* ZnMn₂GeO₆ in R3: PET-OMat-S (machine-learned potential) cell volume per atom 10.6 Å^3/atom
* GeCSi₆ in Cmm2: GGA-PBEsol enthalpy of formation 0.28 eV atom⁻¹
* manganese aluminum boride MAB phase in Cmmm, under biaxial strain of -2.4% in the (100) plane: HISS N(E) within ~0.2 eV of E_F 0.178 states/eV per atom, spin polarization near E_F -15.69 %, maximum atom-resolved spin moment 0.837 μ_B [measured: unstrained Mn2AlB2 (Cmmm): ordered moment = 0.71 μB (for Mn, at 1.6 K, by neutron diffraction)]
* MgHg₂ZnTe₄ in I-4: r²SCAN calculated smallest direct gap 0.955 eV
* Ca₂SiSe₄ in Cmmm: AM05 (remark: doubtful: it includes the strain energy of another functional's geometry) enthalpy of formation -1.20 eV atom⁻¹
* EuAg₂Si₂ in I4/mmm, under biaxial strain of -0.8% in the (110) plane: GGA-PBEsol lattice strain Δd/d_0 of the (110) planes 0.775 %
* Tl₂SnSeTe in P2₁/m, at the lattice parameters of K₂SnSeTe: mTASK (remark: doubtful) photon energy at which the absorption coefficient reaches 10 μm⁻¹ 1.881 eV, optical reflectivity at a wavelength of 589 nm 29.12 %
* Cu2AlGaSSe3 in P1: r²SCAN B_0 75 GPa
* Ba₂SrAg₃In₉ in Fmm2: MS-PBEl (remark: doubtful: it includes the strain energy of another functional's geometry) enthalpy of formation -0.42 eV atom⁻¹
* ICl3 in P-1, at 1 GPa: HSE06+D3 maximum first-shell I–neighbour separation r_max 2.350 Å, volume strain ε_V -11.66 %
* Ba₂YFe₃O₈ in P4/mmm, under biaxial strain of -2.25% in the (100) plane: CHGNet 0.3.0 (machine-learned potential) energy difference ΔE with respect to the unstrained lattice 5.729 meV atom⁻¹, average in-plane stress (σ_xx + σ_yy)/2 (tensile > 0) -3.037 GPa
* LaPdCuZn in R3m, -1.5% biaxial strain in the (0001) plane: HSE06 N(E) within ~0.2 eV of E_F 0.473 states/eV per atom, mean Fermi speed 5.875 10⁵ m/s, energy difference ΔE with respect to the unstrained lattice 4.652 meV atom⁻¹, average in-plane stress (σ_xx + σ_yy)/2 (tensile > 0) -2.323 GPa
* K2HgGeSe4 in I-42m: MACE-MPA-0+D3(BJ) (machine-learned potential) cell volume per atom 27.3 Å^3/atom
* Pd₅AuIn₄ in P4/mmm, under biaxial strain of +2% in the (100) plane: PBEsol+DMFT largest lasting magnetic moment of any d shell in the paramagnetic regime 0.013 μ_B, instantaneous d-shell moment (maximum over sites) 0.632 μ_B, quasiparticle mass enhancement 1.006
* GeSnSTe in P4/mmm, external pressure of 2 GPa: r²SCAN unit cell dimension a 4.197 Å, c 5.771 Å, ρ_calc 5.734 g/cm3, average nearest-neighbor distance 2.886 Å, min. Sn–1NN distance 2.886 Å, maximum first-shell Sn–neighbour separation r_max 2.968 Å
* beryllium silicon nitride in Pca2₁: r²SCAN ρ_calc 3.153 g/cm3, average nearest-neighbor distance 1.704 Å, unit cell dimension a 4.983 Å, b lattice parameter 5.885 Å, c 4.678 Å [measured: BeSiN2 (wurtzite, P63mc): density = 3.24 g/cm³ (calculated from lattice parameters, X-ray)]
* Ge₃S₄Te₂ in C2/m: rVV10 (remark: without LO-TO splitting) highest phonon wavenumber at q = 0 (without LO–TO splitting) 323 1/cm
* TaCoIr in Cmcm, at the lattice parameters of TaCoNi: r²SCAN N(E) within ~0.2 eV of E_F 0.726 states/eV per atom
* K2NaLaF6 in I4/m, -0.75% biaxial strain in the (001) plane: HSE06 (remark: doubtful) orientationally averaged effective hole mass (harmonic average) 3.981 m0
* TiV₃Rh₁₂ in Im-3m: PET-MAD-S 1.6 (machine-learned potential) B_0 233 GPa
* RuCu₇ in Fm-3m: PET-OMat-S (machine-learned potential) B_0 154 GPa
* Hf₃S in P6₃22: GGA-PBEsol enthalpy of formation -0.70 eV atom⁻¹
* NiFe in Pm-3m: r²SCAN N(E) within ~0.2 eV of E_F 1.317 states/eV per atom, spin polarization near E_F -77.64 %, maximum atom-resolved spin moment 3.114 μ_B [measured: Fe0.5Ni0.5 (alloy, Fm-3m): ordered moment = 2.6 μB (for Fe, neutron diffraction and magnetometry)]
* Pt₂PdFe₉ in P4/mmm, uniaxial [001] strain of -1%: GGA-PBEsol N(E) within ~0.4 eV of E_F 1.186 states/eV per atom, spin polarization near E_F -38.04 %, maximum atom-resolved spin moment 2.655 μ_B